First-principles data

We ran vdW-DF-cx on CaLaAuIn [F-43m] and found that its cell volume per atom is 26.5 Å³ per atom.

When Fe<sub>3</sub>Al [Fm-3m] (+2% biaxial strain in the (001) plane) is calculated with MEAM (force field), the cell volume per atom is 12.2 Å³ per atom.

We ran HSE06 on Ti<sub>3</sub>GaC [Cmcm] (-1.6% uniaxial strain along [001]) and found that its cell volume per atom is 13.8 Å³ per atom.

When Rb<sub>2</sub>WOCl<sub>5</sub> [I4mm] is calculated with GGA-PBEsol, the cell volume per atom is 26.3 Å³ per atom.

When MgHg<sub>5</sub>Se<sub>4</sub>Te<sub>2</sub> [P3m1] (-2% biaxial strain in the (0001) plane) is calculated with r²SCAN, the cell volume per atom is 30.3 Å³ per atom.

When CrB-type YSi [Cmcm] is calculated with AM05, the cell volume per atom is 21.0 Å³ per atom.

When YIn3 [P63/mmc] is calculated with PET-MAD-S 1.6 (machine-learned potential), the cell volume per atom is 24.7 Å³ per atom. In the lab, YIn3 (Pm-3m) shows a volume of 24.33 Å³/atom (diffraction).

We ran r2SCAN+SOC on Li4CuSi [P4/mmm] and found that its cell volume per atom is 18.9 Å³ per atom.